DFT results

PBE predicts that SnCuPF (P4/mmm) (shear strain of +1.5% between the [001] and [100] directions) has a computed band gap of 0.0 eV. LDA gives ordered Si₀.₅Ge₀.₅ (P6̄m2) a computed smallest direct gap of 0.655 eV. When BN (hexagonal (layered), P63/mmc) is measured, the smallest direct gap is 6.42 eV (film, 300 K, photocurrent excitation spectroscopy). B3LYP gives h-boron nitride (P6₃/mmc) a computed smallest direct gap of 5.260 eV. PBEsol predicts that YInGa₂O₆ (R3) (remark: doubtful) has a hole mass (harmonic mean over directions) of 3.123 m_e. PBEsol predicts that a nanosheet of vanadium(IV) telluride (at the lattice parameters of MoTe₂) has a lowest optical phonon at the zone centre (negative if imaginary) of 89.37 cm⁻¹. GW (G0W0 from PBE) gives caesium hexafluorobismuthate (R3̄) a computed smallest direct gap of 6.534 eV. LDA gives SiTiN₂F₂ (Cmmm) a computed band gap of 0.0 eV. RPBE predicts that BaSrHf₂O₆ (P4/mmm) (under biaxial strain of -0.8% in the (110) plane) has a mean electron mass of 0.49 electron masses. PBEsol predicts that Fe₅Co₂ (Fmmm) (under biaxial strain of +1.6% in the (001) plane) has a volume of 11 Å³ per atom. PBE gives a nanosheet of ordered Zr₀.₅Ti₀.₅Se₂ (both in-plane lattice constants changed by +0.8%) a lowest optical phonon at the zone centre (negative if imaginary) of -95.03 cm⁻¹. PBE+D3 gives In₂Al₈P₅Sb₅ (Cm) (uniaxially strained by +1.5% along [010]) a computed band gap of 0.6 eV. PBE gives PtNi₂TeO₆ (R3) a net moment of 0.4 μB per atom.